Simulation summary

Mo3TlTe3 (No. 176) by DFT (PBEsol) => mean atomic volume 25.0 Å³/atom; vs experimental value: volume = 25.20 Å³/atom (diffraction)
La4PdCu3 (Pm) by DFT (LDA) => mean atomic volume 22.9 Å³/atom
alpha-MoGe2, aluminum dissolved at low concentration by DFT (r2SCAN) => enthalpy of solution of Al -0.22 eV, dissolution energy of aluminum at saturation 0.28 eV, ΔV_rel(Al) 0.1 Å3
Cu2GeTe3 (Imm2), (010) surface by DFT (LDA) => WF 4.75 eV
BaRbPO4 (No. 62) by DFT (r2SCAN) => bulk modulus B 59 GPa
Al3Fe14Dy2(21-31) surface (No. 166) by DFT (r2SCAN) => surface energy σ 1.95 J/m²
Hf2Y2O5Se2 (No. 139) by r2SCAN+rVV10 => ρ_calc 6.83 g/cm³, energy relative to competing phases 44 meV/atom, cohesive energy of the solid 7.14 eV atom⁻¹
Ga3Fe5Ge2 (No. 63) by DFT (r2SCAN) => modulus of rigidity 69 GPa, Young's modulus 174 GPa